Simulation summary

As measured, unstrained InN (P63mc) has a volume of 15.39 Å³/atom (diffraction).
Task: estimate the SevenNet-0 (machine-learned potential) result for InN (ε_[0001] = +0.8%, uniaxial).
Answer: volume per atom 16.1 Å³/atom

Q: What does PBEsol+D3(BJ) give for Al3P2As (P3m1)?
A: The polycrystalline shear wave velocity is 3.867 km s⁻¹ and the θ<sub>D</sub> from elastic constants is 466.8 K.

Q: What does rev-vdW-DF2 give for WPF (P-6m2)?
A: The enthalpy of formation is -0.43 eV/atom.

Q: What does PBE give for BaAl<sub>2</sub>ZrO<sub>6</sub> (Imm2)?
A: The electron effective mass m* is 1.55 m_e.